r2SCAN0 gives SmBiW$_{2}$O$_{9}$ (Pnma) an average volume per atom of 14.0 Å3/atom. As measured, it has a volume of 14.09 Å³/atom (293 K, diffraction).
B3LYP gives RbPSe$_{6}$ (Pca2$_{1}$) (remark: it relaxed far from the starting structure) a length of lattice vector a of 12.573 Å, a unit cell dimension b of 7.451 Å and a lattice parameter c of 12.741 Å. Experimentally, RbPSe6 (Pca21) has a = 11.776, b = 6.858, c = 11.46 Å (293 K, diffraction, on the paper's own axes).
revTPSS gives Sc5Ge3 (P63/mcm) a length of lattice vector a of 7.906 Å and a lattice parameter c of 5.838 Å. Experiment gives it a = 7.94, c = 5.88 Å (hexagonal).
r2SCAN+D4 predicts that AlB2-type ScB$_{2}$ has a C$_{33}$ of 406 GPa, a C$_{44}$ of 195 GPa and a C$_{66}$ of 239 GPa.
BEEF-vdW gives sphene (CaTiSiO$_{5}$) (C2/c) a bulk modulus K of 120 GPa. In experiments on it, the bulk modulus is 131.4 GPa (titanite structure, A2/a, isothermal, high-pressure phase, fit to data above 3.6 GPa, K' fixed at 4, high-pressure X-ray diffraction).
HSE06+D3, on the crystal relaxed again in that gives matlockite-type PbBrF (remark: relaxed again to a c axis 7% shorter than its ground state's) a bulk modulus K of 50 GPa.
PBE+D3 predicts that AsSeI (P2$_{1}$/c) has an average volume per atom of 28.1 Å3/atom. In experiments on it, the volume is 30.09 Å³/atom (diffraction).
vdW-DF-cx gives TiNi austenite a C$_{33}$ of 190 GPa, a C$_{44}$ of 50.1 GPa and a C$_{66}$ of 50.1 GPa. Experimentally, it has a C44 of 40 GPa (B2).
HSE06+D3 predicts that rock-salt SrS (Fm-3m) has an average volume per atom of 26.2 Å3/atom. In the lab, SrS (Fm-3m) shows a volume of 27.14 Å³/atom (diffraction).
r2SCANh predicts that TlBiTe2 (R-3m) has a theoretical electronic band gap of 0.97 eV.
optB86b-vdW gives cotunnite-type CaH$_{2}$ (Pnma) an E$_{form}$ of -0.67 eV/atom. In experiments on CaH2 (Pnma), the formation enthalpy is -192.5 kJ/mol, or -0.665 eV/atom (298 K).
vdW-DF2 predicts that forsterite (Mg$_{2}$SiO$_{4}$) has an effective isotropic shear modulus μ of 72.8 GPa, an isotropic modulus of elasticity E of 181 GPa, a Poisson's ratio (polycrystalline average) of 0.240, a C$_{11}$ of 183 GPa, a C$_{12}$ of 64.0 GPa and a C$_{13}$ of 55.7 GPa. When Mg2SiO4 (Pnma) is measured, the shear modulus is 81.1 GPa (α, olivine, ultrasonic), the Young's modulus is 201 GPa (orthorhombic, polycrystal, 293 K, isotropic average from single-crystal data) and the Poisson's ratio is 0.247 (forsterite, polycrystal, 298 K, nonporous synthetic aggregate).
HSE06 gives hexagonal InN an effective isotropic shear modulus μ of 61.6 GPa, an isotropic modulus of elasticity E of 162 GPa, a Poisson's ratio (polycrystalline average) of 0.313, a C$_{11}$ of 235 GPa, a C$_{12}$ of 111 GPa and a C$_{13}$ of 92.0 GPa. In experiments on InN (P63mc), the C12 is 104 GPa (298 K). In experiments on InN (P63mc), the C11 is 225 GPa (film, grazing-incidence inelastic x-ray scattering) and the C13 is 108 GPa (film, grazing-incidence inelastic x-ray scattering).
SCAN predicts that tetragonal AgInSe$_{2}$ has an E$_{form}$ of -0.48 eV/atom. As measured, it has a formation enthalpy of -241.8 kJ/mol.
vdW-DF3-opt2, Reuss's bound, as under hydrostatic pressure predicts that alpha-BeH$_{2}$ (Ibam) has a bulk modulus K of 26 GPa.
r2SCAN with independent particles and G0W0's gap, where absorption reaches 1 per μm gives chalcopyrite CdSiAs$_{2}$ (geometry: r2SCAN) a theoretical E$_{g}$,opt of 1.74 eV. When CdSiAs2 (I-42d) is measured, the band gap is 1.6 eV.
B3LYP gives inyoite (CaB$_{3}$O$_{3}$(OH)$_{5}$·4H$_{2}$O) an E$_{form}$ of -1.63 eV/atom.
PBEsol gives tetragonal CsO$_{2}$ a site-resolved spin magnetic moment of O of 0.32 μ_B.
PBE predicts that CsSbS$_{2}$ (P2$_{1}$/c) has a length of lattice vector a of 7.976 Å, a unit cell dimension b of 9.903 Å, a lattice parameter c of 7.213 Å and an interaxial angle β of 102.14 deg. Experimentally, it has a = 7.715, c = 7.059 Å (structure determination, on the paper's own axes).
PBE predicts that willemite (Zn$_{2}$SiO$_{4}$) has a length of lattice vector a of 14.133 Å and a lattice parameter c of 9.407 Å. When it is measured, a = 13.94, c = 9.3 Å (willemite, 298 K).
PBE+D3 predicts that MgS (F-43m) has an E$_{form}$ of -1.46 eV/atom. Experimentally, MgS (Fm-3m) has a formation enthalpy of -346 kJ/mol (298.15 K).
optB88-vdW gives rock-salt CaSe (remark: without LO-TO splitting) a maximum zone-center phonon frequency (no LO-TO splitting) of 180 cm⁻¹. Experiment gives it a highest zone-centre phonon of 168 cm⁻¹ (single crystal, infrared reflection).
RPA predicts that CdSiP$_{2}$ (I-42d) (geometry: r2SCAN) has a bulk modulus K of 86 GPa. Experimentally, it has a bulk modulus of 97 GPa (chalcopyrite).
r2SCAN+D3 gives WTe2 (Pmn21) a magnetization M of 0.00 μB/atom.